Task: estimate the r2SCAN result for Sc2GaSi2 (P4/mbm).
Answer: average interband contribution to Im(ε) in the 800–2500 nm range 31

Q: What does r2SCAN+rVV10 shifted to the HSE06 gap give for C$_{11}$H$_{16}$Cl$_2$N$_2$OPdS (P$\bar{1}$)?
A: The refractive index at 589 nm in a direction 9° from the b axis is 1.75, the index of refraction at 589 nm along a principal axis tilted 50° from a is 1.94 and the 589 nm refractive index for polarization 25° off the c-axis is 1.96.

Task: estimate the r2SCAN+U result for TiCrLaO$_6$ (P$\bar{3}$1c).
Answer: opposite-spin valence band edge below the VBM 0.70 eV and absolute difference between majority- and minority-spin CBM energies 1.13 eV

Task: estimate the r2SCAN result for SnAgBa (Imm2).
Answer: elastic shear modulus 23.9 GPa, E 59.9 GPa, Poisson's coefficient ν 0.25, ρ$_{calc}$ 6.68 g/cc, B 40.1 GPa and universal anisotropic index 0.29

Q: What does r2SCAN give for MoW$_2$Nb$_3$ (Cmmm)?
A: The color coordinate L* is 78, the CIELAB a* (+ red, − green) is 2, the b* is -1 and the C*$_{ab}$ is 2.

Q: What does r2SCAN give for ordered Hf$_{0.5}$Ti$_{0.5}$O$_2$ (P$\bar{1}$)?
A: The B is 161 GPa.
When Hf0.5Ti0.5O2 (columbite-type (alpha-PbO2), disordered cations, Pbcn) is measured, the bulk modulus is 147 GPa (ceramic, 300 K, high-pressure x-ray diffraction).

Q: What does r2SCAN+rVV10 give for PTeCl9 (Ima2)?
A: The second-order elastic constant C$_{11}$ is 23.7 GPa, the second-order elastic constant C$_{12}$ is 9.3 GPa, the second-order elastic constant C$_{13}$ is 8.2 GPa, the second-order elastic constant C$_{22}$ is 20.7 GPa, the second-order elastic constant C$_{23}$ is 11.2 GPa and the second-order elastic constant C$_{33}$ is 21.5 GPa.

Task: estimate the HSE06 result for MnCs$_2$SiO$_4$ (Cmc2$_1$).
Answer: max. abs. magnetic moment per Mn atom (within atomic spheres) 3.99 μ_B

Q: What does r2SCAN give for In$_2$Hf$_4$CP (P$\bar{3}$m1)?
A: The zz component of the In electric-field-gradient tensor in its principal axis system is -24.3 ×10²¹ V/m², the EFG asymmetry parameter η at the In site is 0.00, the absolute value of the nuclear quadrupole coupling constant of indium is 453 MHz, the highest In NQR frequency is 75.5 MHz, the zz component of the C electric-field-gradient tensor in its principal axis system is 0.06 ×10²¹ V/m² and the EFG asymmetry parameter η at the C site is 0.00.

Task: estimate the r2SCAN result for Ni$_3$SrGe$_2$ (C2/m).
Answer: volume-normalized absorption cross section of a small nanosphere in water (400–700 nm) 26 μm²/μm³ and volume-normalized absorption cross section of a small nanosphere in water (700–1350 nm) 6.0 μm²/μm³

Task: estimate the r2SCAN result for HgRb$_2$B$_9$Se$_9$ (P$\bar{1}$).
Answer: cell volume per atom 24.5 A^3/atom
Experiment gives it a volume of 23.40 Å³/atom (diffraction).

Q: What does r2SCAN give for MnTaGe (P$\bar{6}$2m)?
A: The cell volume per atom is 15.0 A^3/atom.

Q: What does r2SCAN give for Au$_6$Ag$_5$Ge (Immm)?
A: The second-order elastic constant C$_{11}$ is 138 GPa, the second-order elastic constant C$_{12}$ is 119 GPa, the second-order elastic constant C$_{13}$ is 111 GPa, the second-order elastic constant C$_{22}$ is 134 GPa, the second-order elastic constant C$_{23}$ is 117 GPa and the second-order elastic constant C$_{33}$ is 136 GPa.

Q: What does r2SCAN give for Cu$_3$Zr (Pmmn)?
A: The unscreened plasma frequency is 4.14 eV, the RMS Fermi velocity is 4.00 ×10⁵ m/s, the ρλ is 12.1 ×10⁻¹⁶ Ω m², the ħω_p,min is 3.42 eV, the maximum Drude plasma frequency is 4.87 eV and the resistivity–mean free path product along the best axis is 8.78 ×10⁻¹⁶ Ω m².

Task: estimate the r2SCAN + spin-orbit coupling result for CaZnSbF (P4/nmm).
Answer: spin-orbit-induced spin splitting in the valence band 0.00 meV, α (VB spin splitting) 0.00 eV Å, SOC-induced conduction-band spin splitting 0.00 meV and spin-splitting strength α in the conduction band 0.00 eV Å

Task: estimate the r2SCAN result for Y5Ru4Pd (P4/mmm).
Answer: Bader partial charge averaged over Y sites 1.53 e, Bader partial charge averaged over Ru sites -1.56 e and Bader partial charge averaged over Pd sites -1.39 e

Task: estimate the r2SCAN result for Au$_7$Pd$_4$ (P$\bar{1}$).
Answer: mean Bader atomic volume of palladium 15.2 Å^3 and mean Bader atomic volume of gold 17.2 Å^3

Task: estimate the r2SCAN+rVV10 result for C15H12BrN3O (P-1).
Answer: number of electrons in occupied 2p states per C atom 2.8, VBM-referenced center of mass of the occupied C 2p partial DOS -4.93 eV, number of electrons in occupied 1s states per H atom 0.7, VBM-referenced center of mass of the occupied H 1s partial DOS -5.66 eV, number of electrons in occupied 2p states per O atom 4.6 and VBM-referenced center of mass of the occupied O 2p partial DOS -3.45 eV

Task: estimate the r2SCAN+U result for WCrO$_4$ (P2$_1$/c).
Answer: closest W–O contact distance 1.95 Å and closest Cr–O contact distance 1.99 Å

Task: estimate the r2SCAN result for Y2MnGe2 (C2/m).
Answer: number of electrons in occupied 4p states per Ge atom 3.2 and centroid of the occupied Ge 4p PDOS (E$_F$ = 0) -2.85 eV

Task: estimate the r2SCAN result for RbAcS$_2$O$_8$ (P$\bar{1}$).
Answer: mean Bader atomic volume of rubidium 23.8 Å^3, mean Bader atomic volume of actinium 21.6 Å^3, mean Bader atomic volume of sulfur 3.4 Å^3 and mean Bader atomic volume of oxygen 15.4 Å^3

Task: estimate the r2SCAN result for LaCN$_2$F (Cmcm).
Answer: effective electron mass in the b direction 0.91 m0, electron effective mass along [001] 0.91 m0 and effective mass of electrons along the crystallographic a axis 1.2 m0

Task: estimate the r2SCAN + spin-orbit coupling result for Ca2GaTaO6 (P21/c).
Answer: E$_g$ (r2SCAN+SOC) 4.88 eV

Q: What does r2SCAN give for SnNi$_4$Lu (F$\bar{4}$3m)?
A: The imaginary part of the dielectric constant due to interband transitions at 0.5 eV is 77, the imaginary part of the dielectric constant due to interband transitions at 0.75 eV is 52, the imaginary part of the dielectric constant due to interband transitions at 1 eV is 35, the imaginary part of the dielectric constant due to interband transitions at 1.25 eV is 35, the imaginary part of the dielectric constant due to interband transitions at 1.5 eV is 15 and the imaginary part of the dielectric constant due to interband transitions at 2 eV is 19.

Task: estimate the r2SCAN result for AlCoFeB$_2$ (Amm2).
Answer: zz component of the Al electric-field-gradient tensor in its principal axis system -0.84 ×10²¹ V/m², EFG asymmetry parameter η at the Al site 0.49, absolute value of the nuclear quadrupole coupling constant of aluminum 2.97 MHz and highest Al NQR frequency 0.853 MHz

Q: What does r2SCAN give for Sn$_3$Ir$_2$RuMg$_3$ (P$\bar{6}$2m)?
A: The closest Ru–Sn contact distance is 2.69 Å, the closest Ir–Sn contact distance is 2.72 Å and the closest Mg–Ir contact distance is 2.85 Å.

Task: estimate the r2SCAN+rVV10 result for MnCaSrSe$_3$ (Cmcm).
Answer: distance to the convex hull 58 meV/atom, crystal binding energy relative to isolated atoms 4.45 eV/atom and ρ$_{calc}$ 4.45 g/cc

Q: What does r2SCAN+rVV10 give for Sc$_5$BiTe$_4$ (Immm)?
A: The number of electrons in occupied 6s states per Bi atom is 1.7, the centroid of the occupied Bi 6s PDOS (E$_F$ = 0) is -11.70 eV, the number of electrons in occupied 6p states per Bi atom is 4.0, the centroid of the occupied Bi 6p PDOS (E$_F$ = 0) is -3.08 eV, the number of electrons in occupied 3d states per Sc atom is 2.0 and the centroid of the occupied Sc 3d PDOS (E$_F$ = 0) is -2.78 eV.

Task: estimate the r2SCAN+U result for V$_{10}$BaO$_{15}$ (Cmce).
Answer: Bader partial charge averaged over Ba sites 1.65 e, Bader partial charge averaged over V sites 1.84 e and Bader partial charge averaged over O sites -1.33 e

Q: What does r2SCAN+rVV10 give for Bi$_4$Ba$_6$O (P4/mnc)?
A: The K/μ is 1.48, the longitudinal elastic wave velocity (v$_l$) is 2.89 km s⁻¹, the transverse speed of sound is 1.72 km s⁻¹, the average sound velocity is 1.91 km s⁻¹, the Debye temperature is 168 K and the minimum phonon thermal conductivity is 0.31 W/m-K.

Task: estimate the r2SCAN result for ZnCoSr$_2$N (P4/mmm).
Answer: highest N NQR frequency 0.991 MHz

Q: What does r2SCAN give for Sm$_2$O$_2$Te (I4/mmm)?
A: The second-order elastic constant C$_{11}$ is 184 GPa, the second-order elastic constant C$_{12}$ is 44.7 GPa, the second-order elastic constant C$_{13}$ is 42.3 GPa, the second-order elastic constant C$_{33}$ is 127 GPa, the second-order elastic constant C$_{44}$ is 23.1 GPa and the second-order elastic constant C$_{66}$ is 59.4 GPa.